First-principles data

formula & space group & case & observed & functional & remark & highest-frequency Γ mode without LO–TO splitting [cm⁻¹] \\
\hline
Ba$_3$B$_2$Ti$_3$O$_{12}$ & P$\bar{6}$2m, hexagonal & +0.8% isotropic strain within the (0001) plane & - & r2SCAN meta-GGA & without LO-TO splitting & 1309 \\
Mg$_4$ZnS$_3$Se$_2$ & R3m, rhombohedral & +1% isotropic strain within the (0001) plane & - & r2SCAN meta-GGA & without LO-TO splitting & 397 \\
NiAs-type cobalt monoantimonide & P6$_3$/mmc, hexagonal & - & - & DFT (PBEsol) & without LO-TO splitting & 279 \\
MgZnPbSnS$_4$ & P2/m, monoclinic & -1.2% strain applied along the [010] axis & - & r2SCAN meta-GGA & without LO-TO splitting & 269 \\
La4Pd3O8 & I4/mmm & - & - & MACE-MPA-0 (machine-learned potential) & without LO-TO splitting & 546 \\
RbAu3Si & R3m & - & - & PET-OMat-S (machine-learned potential) & without LO-TO splitting & 269 \\
CuAl$_2$SbSe$_2$ & I$\bar{4}$m2, tetragonal & - & - & DFT (PBEsol) & without LO-TO splitting & 372 \\
Cs$_2$K$_2$OAt$_2$ & I4/mmm, tetragonal & - & - & HSE06 hybrid DFT & without LO-TO splitting & 266 \\
NaPbTlBr6 & P312 & - & - & DFT (PBEsol) & without LO-TO splitting & 142 \\
WRu$_2$Ni & I4/mmm, tetragonal & lattice parameters set to WCo$_2$Ni values & - & SevenNet-0 (machine-learned potential) & without LO-TO splitting & 277 \\
InGaAsSb & P21/m & on the lattice of InGaPSb & - & HSE06 hybrid DFT & without LO-TO splitting & 234 \\
β-elemental tin & - & - & highest zone-centre phonon 125.1 cm⁻¹ (beta-Sn, body-centred tetragonal, 300 K, Raman scattering) & optB86b-vdW & without LO-TO splitting & 129 \\